First-principles data

rhombohedral Y$_4$PtZn$_2$Al(11-20) (space group R-3m, rhombohedral), 9.9 Å film by HSE06 → theoretical band-gap energy 0.00 eV
Pb$_3$S$_2$I$_2$, (110)-oriented slab, about 12 Å thick (on the ordered crystal's own axes), with Sr for the outermost Pb by HSEsol → theoretical band-gap energy 2.35 eV
tetragonal AgSn$_5$Sb$_4$(100) (space group I4/mmm, tetragonal), 12.0 Å film by HSE06 → theoretical band-gap energy 0.00 eV
orthorhombic GaBP$_2$ (space group Cmmm, orthorhombic) by mBJ → theoretical band-gap energy 1.22 eV
orthorhombic Cs$_2$Fe$_4$Sb$_3$P (space group Amm2, orthorhombic) by HISS → theoretical band-gap energy 0.00 eV
rhombohedral Pb$_3$Sn$_2$Se$_5$(11-20) (space group R-3m, rhombohedral), 6.4 Å film by HSE06 → theoretical band-gap energy 0.23 eV
monoclinic Li$_2$CaBr$_4$ (space group C2/m, monoclinic) by HISS → theoretical band-gap energy 6.46 eV
monoclinic ordered MoSe$_{1.5}$Te$_{0.5}$ (space group P2/m, monoclinic), 2D sheet, 3 layers by HSE12s → theoretical band-gap energy 1.29 eV; vs lab value: MoSe1.5Te0.5 (alloy, P63/mmc): optical gap 1.42 eV (1 layer, photoluminescence peak)
tetragonal Ti$_2$MoAl (space group P4/mmm, tetragonal) by HSEsol+SOC → theoretical band-gap energy 0.00 eV
monoclinic InPS$_2$Se$_2$(100) (space group C2, monoclinic), 11.8 Å film by HSE12s → theoretical band-gap energy 2.46 eV
monoclinic Rh$_2$CoSe$_6$(100) (space group C2/m, monoclinic), 9.1 Å film by HISS → theoretical band-gap energy 0.00 eV
Ba3Au3Ag2 (space group Cmcm), (110) surface, 8.8 Å film by HSE06 → theoretical band-gap energy 0.00 eV
monoclinic ordered SiS$_{0.5}$Se$_{1.5}$ (space group C2/m, monoclinic) by PBEsol0 → theoretical band-gap energy 3.63 eV
hexagonal CdZn$_2$S$_2$Se(10-10) (space group P6$_3$mc, hexagonal), 10.3 Å film by vdW-DF3-opt2 → theoretical band-gap energy 1.49 eV
orthorhombic Ba$_3$CaRu$_4$O$_{12}$ (space group Amm2, orthorhombic) by HSE06 → theoretical band-gap energy 0.00 eV
Li6TaBiO8 (space group Fmm2) by PBEsol0 → theoretical band-gap energy 4.59 eV
trigonal ZnIr$_2$Sn$_2$(10-11) (space group P-3m1, trigonal), 12.4 Å film by HSE06 → theoretical band-gap energy 0.00 eV
tetragonal Ca$_3$Pd$_2$Au(110) (space group P4/mmm, tetragonal), 9.9 Å film by LDA → theoretical band-gap energy 0.00 eV
PtCu2Al (space group F-43m) by HSE12s → theoretical band-gap energy 0.00 eV
AgSCO3F3 (space group R-3), sheet, 2 layers by HSE06+D3(BJ) → theoretical band-gap energy 4.71 eV
orthorhombic AgCuNiSn (space group Ama2, orthorhombic) by r2SCAN → theoretical band-gap energy 0.00 eV
rhombohedral BiScTe$_3$ (space group R3m, rhombohedral), 2D sheet, 2 layers by LDA+SOC (remark: doubtful: the gap is so narrow that the bands may be crossed or inverted) → theoretical band-gap energy 0.06 eV
rhombohedral CuGeAsSe(11-20) (space group R3m, rhombohedral), 3.9 Å film by r2SCAN → theoretical band-gap energy 1.13 eV
SrHN (space group I4mm), (100) surface, 9.4 Å film by r2SCAN → theoretical band-gap energy 0.64 eV